DFT results

formula  space group  case  functional  remark  result  lab value
B11 TiCu  -  +1.5% shear, axes [001] and [100]  r²SCAN  -  N(E) within ~0.2 eV of E$_{F}$ 0.581 states/eV per atom; average electron speed at the Fermi level 3.863 10⁵ m/s; total energy per atom referenced to zero strain 0.848 meV atom⁻¹; τ$_{shear}$ 1.307 GPa  -
tetragonal As$_{2}$O$_{2}$Te  I4/mmm, #139  -  SevenNet-0 (machine-learned potential)  doubtful: it relaxed to a cell whose proportions differ from the given one's by over 8%; without LO-TO splitting  highest Γ-point phonon frequency 347 cm-1  -
Sr2Cu3O5  Cmmm  -2% biaxial strain in the (010) plane  MACE-MPA-0 (machine-learned potential)  -  cell volume per atom 13.2 Å3/atom  -
CaMnAs  P4/nmm  at 4.5 GPa  HSE06  -  magnetic moment 1.33 μ_B/atom  -
orthorhombic C$_{12}$H$_{4}$N$_{4}$S$_{3}$  Pna2$_{1}$, #33  under 4.5 GPa pressure  r²SCAN+D3(BJ)  -  longest S–X distance (X = first-shell neighbor) 1.719 Å; volume change -16.36 %  -
orthorhombic gallium(III) oxide (Ga$_{2}$O$_{3}$)  Pbca, #61  -  DD-RSH-CAM  -  calculated minimum direct band gap 5.912 eV  Ga2O3 (β, C2/m): smallest direct gap = 4.9 eV (ARPES)
monoclinic NiIrGe$_{2}$  P2$_{1}$/m, #11  -  LDA  -  N(E) within ~0.2 eV of E$_{F}$ 0.352 states/eV per atom  -
Cr5Al2CN2  R-3m  no spin  GAM  -  N(E) within ~0.4 eV of E$_{F}$ 1.109 states/eV per atom  -
MgMoO4  P4/nbm  -  PET-OMat-S (machine-learned potential)  -  cell volume per atom 11.1 Å3/atom  MgMoO4 (C2/m): volume = 13.23 Å³/atom (293 K, diffraction)
hexagonal VCu$_{3}$  P6$_{3}$/mmc, #194  -  r²SCAN  not the ground state  cell volume per atom 12.4 Å3/atom  -
C8H26Al2N4  P-1  -  r²SCAN+D3(BJ)-ATM  -  direction-averaged hole mass m$_{h}$ (harmonic mean) 2.994 m_0  -
Mg2Y2O5  P63/mmc  -  MACE-MPA-0 (machine-learned potential)  -  cell volume per atom 14.7 Å3/atom  -
tetragonal Au$_{3}$PSe$_{4}$  I-42m, #121  -  r²SCAN  -  lowest optical phonon frequency at Γ (imaginary shown as negative) -33.45 cm-1  -
cubic MgBe$_{3}$Se$_{4}$  P-43m, #215  -1.5% biaxial strain parallel to (001)  PET-OMat-S (machine-learned potential)  -  total energy per atom referenced to zero strain 2.895 meV atom⁻¹; mean biaxial stress (tension positive) -1.599 GPa  -
tetragonal LiAgPbN$_{2}$  P-4m2, #115  -  PBEsol  -  B$_{0}$ 85 GPa  -
Cu7Cd  Fm-3m  -  GFN1-xTB (tight binding)  -  lowest optical phonon frequency at Γ (imaginary shown as negative) 49.31 cm-1  -
monoclinic carbon tetrabromide (CBr$_{4}$)  C2/c, #15  -  r²SCAN+D3(BJ)  -  crystal density 3.697 g/cm3; average nearest-neighbor distance 1.945 Å; unit cell dimension a 10.80 Å; lattice parameter b 5.705 Å; cell parameter along the c axis 10.94 Å; cell angle beta (conventional cell) 117.9 °  -
Mg2SnO4  C2/m  -  MVS  -  direction-averaged hole mass m$_{h}$ (harmonic mean) 2.515 m_0  -
rhombohedral Al$_{2}$B$_{3}$N$_{3}$As$_{2}$  R3m, #160  -  r²SCAN+rVV10  -  crystal density 4.193 g/cm3; average nearest-neighbor distance 1.781 Å; unit cell dimension a 2.867 Å; cell parameter along the c axis 46.43 Å; average As-site bond length (first coordination sphere) 2.030 Å  -
orthorhombic Y$_{3}$Sc$_{2}$InN$_{6}$  Pmm2, #25  -  MACE-MPA-0 (machine-learned potential)  -  cell volume per atom 13.4 Å3/atom  -
orthorhombic Na$_{2}$CuSbS$_{4}$  Amm2, #38  -  PBEsol  -  N(E) within ~0.2 eV of E$_{F}$ 0.655 states/eV per atom  -
monoclinic Fe$_{2}$Pt$_{3}$Ni$_{2}$  Cm, #8  -  r²SCAN  -  N(E) within ~0.2 eV of E$_{F}$ 0.765 states/eV per atom; electron spin polarization in an energy window around E$_{F}$ -58.08 %; maximum atom-resolved spin moment 3.240 μ_B  -
tetragonal magnesium boron nitride (Mg$_{3}$BN$_{3}$)  P4/mmm, #123  +1.5% biaxial strain parallel to (100)  M11  -  calculated minimum direct band gap 6.463 eV  -
Ti2IrRhCo2Al2  P-4m2  -  PET-OMat-S (machine-learned potential)  -  Hill-averaged shear modulus G$_{H}$ 73.90 GPa; VRH Young's modulus 195.9 GPa; elastic constant C$_{11}$ 307.2 GPa; elastic constant C$_{12}$ 95.81 GPa; elastic constant C$_{13}$ 157.6 GPa; elastic constant C$_{33}$ 247.5 GPa  -